IrPTe in Pmn21 / HSE06 / calculated min. direct gap 1.869 eV
Ge5S2Se2Te in R3m, No. 160, (11-20) surface plane, slab thickness = 5.9 Å / HSE06 / calculated min. direct gap 1.401 eV
NbO4Y in P2/c, No. 13, (010) surface plane, slab thickness = 5.4 Å / HSE06 / calculated min. direct gap 5.521 eV [measured: bulk NbO4Y (monoclinic fergusonite, C2/c): band gap = 4.55 eV (powder, UV-vis diffuse reflectance)]
F2O6P2Zr in P-3m1, No. 164 / rVV10 / calculated min. direct gap 4.106 eV
CaO4W in I41/a, No. 88 / r²SCAN / calculated min. direct gap 4.606 eV
AsIrTe, (010) film, approx. thickness 12 Å, S instead of the outermost Te / HSE06 / calculated min. direct gap 1.619 eV
BeCu2I4 in I-42m, (101) surface, 5.3 Å film / HISS+SOC / calculated min. direct gap 4.510 eV
O6PbRa2Te in Fm-3m, No. 225 / HSE06 / calculated min. direct gap 4.153 eV / hole effective mass (harmonic mean over directions) 0.568 m0